Q: What does r²SCAN give for a neutral Si vacancy (V(Si)) in V-phase Sc2AlSi2 (30-atom supercell, referenced to the pure elements)?
A: The defect formation energy is 2.0 eV.

Q: What does HSE give for the (010) Sr2Bi2O2S3 surface in C2/m (4.0 Å thick)?
A: The ionization potential is 5.9 eV.

Task: estimate the r²SCAN result for the (010) Ba2GaSnAs surface in P21/m (9.2 Å thick).
Answer: surface energy 0.7 J/m²

Task: estimate the rVV10 result for a sheet of LaI3 in Cmcm (2 layers).
Answer: ionization potential 6.0 eV

Task: estimate the r²SCAN+D3(BJ) result for a Hf substitutional on Nb (Hf(Nb)) in Ti4NbAl11 in P4mm (site fraction 1/4).
Answer: density of states within about 0.4 eV of the Fermi level 0.397 states/eV per atom

Task: estimate the WC result for the (010) surface of CoCu3 in C2/m (3.7 Å film).
Answer: net moment 0.4 μB per atom

Q: What does HSE give for the (11-20) MgLa2SnO6 surface in R-3 (8.5 Å thick)?
A: The calculated smallest direct gap is 4.295 eV.

Q: What does r²SCAN give for Pt2TiPdSiGe in P4mm?
A: The density of states within about 0.4 eV of the Fermi level is 0.617 states/eV per atom and the energy of mixing from Pt2Pd2SiGe and Pt2Ti2SiGe in the P4mm structure is 123.7 meV/atom.

Task: estimate the HSE result for an Ir substitutional on Cu (Ir(Cu)) in delafossite CuInO2 (site fraction 1/13).
Answer: calculated widest gap near the Fermi level 0.981 eV, calculated gap between filled and empty levels 0.981 eV, net spin moment of the cell 2 μB and largest spin moment on one atom 1.240 μB

Task: estimate the r²SCAN+SOC result for Pb substituting for In in NbIn in I4/mmm (1 in 12) (remark: doubtful: it includes the strain energy of another functional's geometry).
Answer: substitution energy 0.4 eV

Q: What does AM05 give for the (11-20) Co2NiAl4 surface in R3m (6.8 Å thick) (remark: doubtful: it includes the strain energy of another functional's geometry)?
A: The surface energy is 2.1 J/m².

Task: estimate the HSE result for MnCo3Ni3 in P63/m.
Answer: calculated band gap 0.0 eV

Q: What does PBEsol+DMFT give for NiHgF6 in R-3?
A: The largest lasting moment of a d shell in the paramagnet is 0.039 μB and the largest instantaneous moment of a d shell is 1.107 μB.

Q: What does PET-OMat-S (machine-learned potential) give for AlIn3P4 in Cmce (remark: doubtful: the cell and its end members may not have kept one structure)?
A: The energy of mixing from AlP and InP in the P63/mmc structure is 37.22 meV/atom.

Q: What does GGA-PBEsol give for a neutral Cr-on-As antisite in BaCrNiAs2 in I-4m2 (25-atom cell) (remark: doubtful)?
A: The density of states within about 0.4 eV of the Fermi level is 0.616 states/eV per atom, the spin polarisation near the Fermi level is 17.95 %, the net spin moment of the cell is 6.071 μB and the largest spin moment on one atom is 2.366 μB.

Task: estimate the HLE16 result for AgGaOS in P21/c.
Answer: calculated band gap 1.8 eV

Q: What does mTASK give for a neutral In-on-Al antisite (site 2 of 7) in InAl7P6As2 in Cm (32-atom cell)?
A: The calculated widest gap near the Fermi level is 2.593 eV and the calculated gap between filled and empty levels is 2.593 eV.

Task: estimate the r²SCAN+SOC result for the (001) SiSn surface in Fmmm (11.0 Å thick hydrogen-passivated film).
Answer: electron affinity 4.0 eV

Q: What does GGA-PBEsol give for the (010) Fe2Pt3 surface in Fdd2 (6.5 Å thick)?
A: The mean distance to the nearest neighbour is 2.515 Å, the distance between the film's outermost nuclei is 5.195 Å and the shortest distance between two atoms is 2.485 Å.

In the lab, NiCO3 (R-3c) shows an ordered moment of 1.9 μB (for Ni, at 4.5 K, by neutron diffraction, on a powder).
Q: What does r²SCAN give for NiCO3 in R-3c (remark: not the ground state)?
A: The largest spin moment on one atom is 1.704 μB.

Task: estimate the TM result for InAlBAs3 in Pm.
Answer: calculated band gap 0.0 eV

Task: estimate the HSE result for the (101) Hf8Sn surface in I4/mmm (7.8 Å thick) (remark: doubtful: it includes the strain energy of another functional's geometry).
Answer: surface energy 2.1 J/m²

Q: What does r²SCAN+SOC give for the (001) CaPtGe surface in P21/c (13.9 Å thick) (remark: doubtful: it includes the strain energy of another functional's geometry)?
A: The surface energy is 1.4 J/m².

Task: estimate the rMS-RPBEl result for Sn3PbSSeTe2 in I4mm (remark: doubtful: it includes the strain energy of another functional's geometry).
Answer: energy of mixing from Pb4SSeTe2 and Sn4SSeTe2 in the P4mm structure 2.221 meV/atom